Simulation summary

| Compound | Space group | Theory | a-axis length [Å] | measured |
|---|---|---|---|---|
| Tm2CdS4 | Fd-3m | BLYP | 11.353 | a = 11.085 Å (experimental value from ICSD) |